[DFT (PBEsol)] monoclinic sodium ferrite (C2/m), +2% strain applied along the [001] axis (remark: doubtful): lattice constant b = 2.947 Å, mean distance to the nearest neighbour = 2.091 Å
[DFT (PBE)] monoclinic HgInAsS₃ (Cc) (remark: doubtful): lattice constant b = 11.73 Å, lattice constant c = 8.230 Å, β of the conventional cell = 110.5 °
[DFT (PBEsol)] orthorhombic CoRhFe₂ (Cmmm): lattice constant b = 11.62 Å, density = 9.373 g/cm³, mean distance to the nearest neighbour = 2.480 Å
[DFT (PBEsol)] monoclinic silica (Cc), -3% strain applied along the [100] axis (remark: doubtful): lattice constant b = 8.795 Å; vs experiment: SiO2 (Cc): a = 18.49, b = 4.991 Å (single crystal, single-crystal X-ray diffraction, on the paper's own axes)
[DFT (PBEsol)] monoclinic Ni₃CoSi₄ (Pm) (remark: doubtful): lattice constant b = 3.241 Å
[DFT (PBE)] orthorhombic Ti₂ZrPb₃O₉ (Cmm2), pressure: 2.5 GPa (remark: doubtful): lattice constant b = 16.82 Å, lattice constant c = 4.318 Å, shortest distance from Zr to its first shell of neighbours = 1.982 Å, change in volume = -5.172 %
[DFT (PBEsol)] orthorhombic CuSbF₄ (Cmmm), pressure: 12 GPa (remark: doubtful): lattice constant b = 6.300 Å, shortest distance from Cu to its first shell of neighbours = 1.918 Å
[rev-vdW-DF2] orthorhombic HgAsNI₂ (Amm2) (remark: doubtful): lattice constant b = 11.08 Å
[DFT (PBE)] orthorhombic cesium aluminum hydride (Cmc2₁) (remark: doubtful): lattice constant b = 15.35 Å
[rVV10] orthorhombic PbCoH₃ (Cmcm), (010) biaxial strain, ε = -1.2% (remark: doubtful): lattice constant b = 14.14 Å, shortest distance from H to its first shell of neighbours = 0.894 Å, strain normal to the (010) plane = 0.967 %
[DFT (PBEsol)] orthorhombic cuprous aluminum tetrachloride (Cmmm), pressure: 6 GPa: lattice constant b = 8.164 Å, lattice constant c = 3.441 Å, density = 3.593 g/cm³, mean distance to the nearest neighbour = 2.289 Å, mean distance from the Al site to its 6 nearest neighbours = 2.304 Å
[rev-vdW-DF2] orthorhombic Cu₂SeBr₂ (Pmmm): lattice constant b = 3.759 Å, lattice constant c = 9.376 Å, density = 4.655 g/cm³, mean distance to the nearest neighbour = 2.370 Å
[DFT (PBE)] orthorhombic Ge₅C₃ (Amm2), pressure: 5 GPa: lattice constant b = 6.957 Å, density = 5.666 g/cm³, mean distance to the nearest neighbour = 1.961 Å, shortest distance from Ge to its first shell of neighbours = 1.979 Å, longest distance from Ge to its first shell of neighbours = 2.106 Å, change in volume = -4.469 %